{"formula": "MnCrAl2", "sg": "Fm-3m", "case": "on the lattice of MnCrGa2", "xc": "DFT-LDA", "lowest ω_opt(Γ) (< 0 if imaginary) [cm-1]": 226.7}
{"formula": "HgAgBrI", "sg": "P3m1", "xc": "PBE+D3(BJ)", "calculated density [g/cm3]": 7.248, "average distance from each atom to its closest neighbor [angstrom]": 2.896, "cell parameter a [angstrom]": 4.178, "c-axis length [angstrom]": 23.42, "average nearest-neighbor distance at the 7-coordinate Hg site [angstrom]": 3.013}
{"formula": "wurtzite AlP", "case": "+2% biaxial strain in the (0001) plane", "xc": "GGA-PBE", "volume per atom [Å^3/atom]": 21.8}
{"formula": "GaAl2Sb2As", "sg": "Imm2", "xc": "GGA-PBE", "remark": "without LO-TO splitting", "highest Γ-point phonon frequency [cm-1]": 334}
{"formula": "Mg4ZrSnO8", "sg": "P2/m", "case": "+4.5% biaxial strain in the (001) plane", "xc": "r²SCAN", "cell parameter a [angstrom]": 5.370, "b-axis lattice constant [angstrom]": 3.231, "c-axis length [angstrom]": 9.625, "calculated density [g/cm3]": 4.327, "average distance from each atom to its closest neighbor [angstrom]": 2.047, "min. Mg–1NN distance [angstrom]": 2.032}
{"formula": "WIrO4", "sg": "Cmmm", "xc": "PET-OMat-S (machine-learned potential)", "remark": "doubtful: it relaxed to a cell whose proportions differ from the given one's by over 8%; without LO-TO splitting", "highest Γ-point phonon frequency [cm-1]": 761}
{"formula": "ZrNiSi2", "sg": "P4/mmm", "xc": "MACE-MPA-0 (machine-learned potential)", "lowest ω_opt(Γ) (< 0 if imaginary) [cm-1]": -70.95}
{"formula": "GeBiSbTe4", "sg": "C2/m", "case": "-0.5% biaxial strain in the (010) plane", "xc": "GGA-PBEsol", "remark": "doubtful: the average over energy may be far from the value at the Fermi level itself, and can even change the other way", "density of states within about 0.4 eV of the Fermi energy [states/eV per atom]": 0.440}
{"formula": "CuMnO2", "sg": "P4/mmm", "xc": "GGA-PBE", "calculated band gap [eV]": 0.00}
{"formula": "CdPt7", "sg": "Fm-3m", "xc": "GGA-PBE", "remark": "doubtful", "density of states within about 0.2 eV of the Fermi energy [states/eV per atom]": 1.107}
{"formula": "Ge4SSe3", "sg": "Pm", "case": "+1% uniaxial strain along [010], other dimensions held", "xc": "GGA-PBE", "calculated band gap [eV]": 0.85, "expt.": "GeS0.25Se0.75 (alloy, Pnma): band gap 1.27 eV (nanostructure, diffuse reflectance)"}
{"formula": "La2RuAlO6", "sg": "P4/mmm", "xc": "MACE-MPA-0 (machine-learned potential)", "lowest ω_opt(Γ) (< 0 if imaginary) [cm-1]": 18.16}
{"formula": "Ga2Al2SnO8", "sg": "C2/m", "case": "-1% biaxial strain in the (001) plane", "xc": "GGA-PBEsol", "volume per atom [Å^3/atom]": 10.9}
{"formula": "spinel ZnCr2S4", "sg": "Fd-3m", "case": "-1.6% biaxial strain in the (001) plane", "xc": "GGA-PBE", "volume per atom [Å^3/atom]": 17.7, "expt.": "unstrained ZnCr2S4 (Fd-3m): volume 17.78 Å³/atom (diffraction)"}
{"formula": "ordered Li3Cd0.5Zn0.5", "sg": "R-3m", "case": "-3.6% biaxial strain in the (0001) plane", "xc": "MACE-MPA-0 (machine-learned potential)", "E_strain [meV per atom]": 7.365, "average in-plane stress (tensile positive) [GPa]": -1.946}
{"formula": "AgTiAl2", "sg": "P-6m2", "xc": "AM05", "ΔEf [eV per atom]": -0.24}
{"formula": "Ti8CN7", "sg": "Cmmm", "xc": "r²SCAN", "d_max from Ti to its first coordination shell [angstrom]": 2.146}
{"formula": "Hg3S2Se", "sg": "C2", "xc": "GW (G0W0 from PBE)", "calculated Eg (direct) [eV]": 1.592}
{"formula": "Ti5Al2C3", "sg": "R-3m", "case": "+1% uniaxial strain along [0001]", "xc": "GGA-PBE", "average Poisson strain [%]": -0.155}
{"formula": "ThPt2Si2", "sg": "I4/mmm", "case": "-3.6% biaxial strain in the (100) plane, other dimensions held", "xc": "DFT-LDA", "calculated band gap [eV]": 0.00}
{"formula": "cubic HfO2", "sg": "Fm-3m", "xc": "GGA-PBEsol", "remark": "doubtful: it includes the strain energy of another functional's geometry", "ΔEf [eV per atom]": -3.60, "expt.": "HfO2 (monoclinic, P21/c): formation enthalpy -1144.7 kJ/mol (298 K)"}
{"formula": "Mg3Zn2CdS3Se3", "sg": "P31m", "xc": "r2SCAN+D4", "volume per atom [Å^3/atom]": 23.4}
{"formula": "ordered Mg0.5Cd0.5Te", "sg": "R3m", "xc": "DFT-LDA", "ΔEf [eV per atom]": -0.60}
{"formula": "NaLaHf2O6", "sg": "P4/mmm", "xc": "DFT-LDA", "calculated Eg (direct) [eV]": 3.643}